LiH<sub>2</sub>AsO<sub>4</sub> (lithium dihydrogen arsenate) (Pna2<sub>1</sub>), temp. 300 K
functional: r2SCAN
median free path (heat carriers): 27 nm
median speed (heat carriers): 2.4 km/s
median lifetime (heat carriers): 12 ps

ordered CdTe<sub>0.75</sub>Se<sub>0.25</sub> (Pmm2)
functional: r²SCAN + spin-orbit coupling
remark: The undoped crystal's own electrons and holes change the coefficient by 10 μV/K or more up to 10¹⁸ per cm³ at 900 K, and the second set's often at heavier doping and lower temperature too. Those values hang on the gap, and on giving electrons and holes the same relaxation time. r2SCAN usually makes a gap too narrow. HSE06 gives these bands a gap of 1.16 eV
undoped Seebeck coefficient (a, 600 K): -394 μV/K
undoped Seebeck coefficient (a, 900 K): -268 μV/K
undoped Seebeck coefficient (b, 600 K): -594 μV/K
undoped Seebeck coefficient (b, 900 K): -398 μV/K
undoped Seebeck coefficient (c, 600 K): -526 μV/K
undoped Seebeck coefficient (c, 900 K): -349 μV/K

SiO<sub>2</sub> (silicon(IV) oxide) (P2<sub>1</sub>/c)
functional: r2SCAN
calculated least direct gap: 6.33 eV
measured: SiO2 (P42/mnm): optical gap 8.75 eV (single crystal, 290 K, optical absorption threshold)

Sm<sub>4</sub>N<sub>2</sub>S<sub>3</sub> (C2/m), temp. 600 K
functional: r2SCAN
lattice thermal conductivity within one 100 nm grain (a): 1.6 W/(m K)
lattice thermal conductivity within one 100 nm grain (b): 4.0 W/(m K)
lattice thermal conductivity within one 100 nm grain (c): 1.9 W/(m K)

LiCl·H<sub>2</sub>O (Cmcm), electrons as charge carriers
functional: HSE06 + spin-orbit coupling
Seebeck coefficient at 300 K (doping 1e+18 per cm³): -396 μV/K
Seebeck coefficient at 300 K (doping 1e+19 per cm³): -206 μV/K
Seebeck coefficient at 300 K (doping 1e+20 per cm³): -65 μV/K

Sr<sub>2</sub>Cu<sub>2</sub>ZnO<sub>2</sub>S<sub>2</sub> (I4/mmm)
functional: r²SCAN + spin-orbit coupling
undoped conductivity over relaxation time (900 K): 0.0021 ×10¹⁸ per Ω m s

Ba2Ce(CO3)3F (P21/m)
functional: r²SCAN+U
rms displacement at 298 K (Ba, a): 0.086 Å
rms displacement at 298 K (Ba, b): 0.092 Å
rms displacement at 298 K (Ba, c): 0.090 Å
rms displacement at 298 K (Ce, a): 0.079 Å
rms displacement at 298 K (Ce, b): 0.074 Å
rms displacement at 298 K (Ce, c): 0.080 Å

FrLaF<sub>4</sub> (Pnma), temp. 300 K
functional: r2SCAN
lattice thermal conductivity: 1.6 W/(m K)
isotopically pure lattice thermal conductivity: 1.6 W/(m K)
lattice thermal conductivity in 100 nm grains: 1.3 W/(m K)
lattice thermal diffusivity: 0.79 mm²/s
isochoric heat capacity: 2.03 MJ/(m³ K)
heat capacity weighted anharmonic linewidth percent of frequency: 4.6

Tl<sub>2</sub>Mn<sub>2</sub>O<sub>7</sub> (Fd-3m)
functional: r²SCAN+U
magnetic moment: 0.55 μB/atom
measured: saturation moment per atom 0.498 μB (pyrochlore)

Pd2As (Cmc21)
functional: r2SCAN
superconducting temperature at other mu star (0.10): 1.5 K
superconducting temperature at other mu star (0.16): 0.63 K

La<sub>2</sub>NiO<sub>4</sub> (I4/mmm)
functional: PBEsol+U
highest polar longitudinal frequency: 710 cm-1

2H-Ge<sub>0.5</sub>Si<sub>0.5</sub>, hole transport
functional: HSE06 + spin-orbit coupling
highest power factor over relaxation time (with a coefficient of at least 100 microvolt per K, 300 K): 3.8 ×10¹⁰ W/(m K² s)
highest power factor over relaxation time (with a coefficient of at least 100 microvolt per K, 600 K): 12 ×10¹⁰ W/(m K² s)
highest power factor over relaxation time (with a coefficient of at least 100 microvolt per K, 900 K): 25 ×10¹⁰ W/(m K² s)

C<sub>10</sub>H<sub>8</sub>CdN<sub>2</sub>O<sub>2</sub>S<sub>2</sub> (P2<sub>1</sub>/c)
functional: r²SCAN+rVV10
remark: without LO-TO splitting
highest zone-center phonon: 3233 cm-1

BiTeSe (C2/m)
functional: r²SCAN+rVV10
rms displacement along one axis at 298 K (Bi): 0.141 Å
rms displacement along one axis at 298 K (Te): 0.127 Å
rms displacement along one axis at 298 K (Se): 0.126 Å

Na<sub>3</sub>SbO<sub>4</sub> (trisodium antimonate) (P2/c), hole transport
functional: r²SCAN + spin-orbit coupling
remark: The holes are so heavy that they may hop rather than move in bands, which the calculation assumes
Seebeck coefficient at 300 K (doping 1e+18 per cm³): 820 μV/K
Seebeck coefficient at 300 K (doping 1e+19 per cm³): 622 μV/K
Seebeck coefficient at 300 K (doping 1e+20 per cm³): 423 μV/K
Seebeck coefficient at 300 K (doping 1e+21 per cm³): 224 μV/K

SrGa2Se4 (Cccm)
functional: r²SCAN+rVV10
rms displacement along one axis at 0 K (Sr): 0.048 Å
rms displacement along one axis at 0 K (Ga): 0.044 Å
rms displacement along one axis at 0 K (Se): 0.044 Å